DFT results

crystal, space group, system, theory, remark, result, lab value
Hf2SiN4, No. 122, -, LAK, -, hole effective mass (harmonic mean over directions) 1.022 mₑ, -
CsCd4As3, No. 123, -, revPBE, without LO-TO splitting, top zone-centre optical mode 178 cm^-1, -
CrMnSe2, No. 44, -, PBE, -, N(E) within ~0.2 eV of EF 0.529 states/eV per atom; spin polarization near the Fermi level 30.23 %; maximum site-projected spin moment 3.877 Bohr magnetons, -
Ti2NbAl5, No. 25, -, PET-OMat-S (machine-learned potential), -, arithmetic mean of the Voigt and Reuss shear moduli 72.47 GPa; Hill Young's modulus EH 180.0 GPa, -
fcc cobalt, -, -, r2SCAN+rVV10, -, mean atomic volume 10.7 Å³/atom, volume 11.13 Å³/atom (diffraction)
Pt3Se4S2, R3, +2% biaxial strain in the (0001) plane, PBE, doubtful, N(E) within ~0.2 eV of EF 0.184 states/eV per atom, -
BiAsSe2Te, -, "sheet, -2% biaxial strain in its plane", PBE, doubtful, electron affinity (EA) 4.66 eV, -
Hf2ZrSiO8, No. 25, -, rSCAN, -, theoretical minimum direct band gap 2.205 eV, -
Pb2ZrTiO6 (PZT 50/50), No. 25, space group Pmm2 prior to optimization, SevenNet-l3i5 (machine-learned potential), -, mean atomic volume 14.5 Å³/atom, -
B1 indium(III) nitride, -, +1.6% uniaxial strain parallel to [001], GFN1-xTB (tight binding), -, lowest optical-branch frequency at the BZ center (negative for an imaginary mode) 217.3 cm^-1, -
BaAl2, No. 227, constrained to the CaAl2 lattice, SevenNet-l3i5 (machine-learned potential), -, bulk modulus 106 GPa, -
ZnCdAl4O8, No. 216, -, r2SCAN, doubtful, hole effective mass (harmonic mean over directions) 0.950 mₑ, -